DFT results

In experiments on EuOCl (P4/nmm), the formation enthalpy is -903.4 kJ/mol (solution calorimetry in 1.000 N HCl). With r2SCAN+rVV10, we obtain for PbFCl-type EuOCl (P4/nmm) a ΔE_f of -3.00 eV per atom. Calculations on EuCuP (I41md) with DFT (r2SCAN) yield a ΔE_f of -1.00 eV per atom. In the lab, PdIn (Pm-3m) shows a formation enthalpy of -122.8 kJ/mol (powder, 320 K, liquid-tin solution calorimetry). Calculations on B2 PdIn with DFT (r2SCAN) yield a ΔE_f of -0.57 eV per atom. With r2SCAN+rVV10, we obtain for monoclinic francium aluminum chloride (Fr₃AlCl₆) (#11) a ΔE_f of -2.14 eV per atom. Calculations on rhombohedral thorium protactinium hafnium phosphide (ThPa₂Hf₂P₅) (#166) with DFT (r2SCAN) yield a ΔE_f of -1.48 eV per atom. With DFT (PBE), we obtain for hexagonal LaAuIn intermetallic (#194) (NSP calculation) a ΔE_f of -0.70 eV per atom. Calculations on tetragonal barium magnesium phosphide (BaMg₂P₂) (#139) with HSEsol yield a ΔE_f of -1.04 eV per atom. Calculations on CaMnSi (Pnma) with DFT (r2SCAN) yield a ΔE_f of -0.48 eV per atom. Calculations on tetragonal lead gadolinium selenide (PbGd₂Se₄) (#122) with DFT (r2SCAN) yield a ΔE_f of -1.67 eV per atom. With r2SCAN+rVV10, we obtain for tetragonal tantalum telluride (Ta₂Te) (#129) a ΔE_f of -0.26 eV per atom. With DFT (r2SCAN), we obtain for BiCdO2Cl (P21/m) a ΔE_f of -1.35 eV per atom. Calculations on orthorhombic lithium copper oxide (LiCuO₂) (#63) with r2SCAN+rVV10 yield a ΔE_f of -1.22 eV per atom. Calculations on tetragonal silver lanthanum aluminum sulfide (Ag₂LaAlS₄) (#121) with DFT (r2SCAN) yield a ΔE_f of -1.22 eV per atom. With r2SCAN+rVV10, we obtain for NbRhSn half-Heusler a ΔE_f of -0.58 eV per atom. Experiment gives CuBr (F-43m) a formation enthalpy of -104 kJ/mol (298 K). With r2SCANh, we obtain for γ-CuBr (#216) a ΔE_f of -0.44 eV per atom. With r2SCAN+D3, we obtain for tetragonal LuOI (#129) a ΔE_f of -2.94 eV per atom.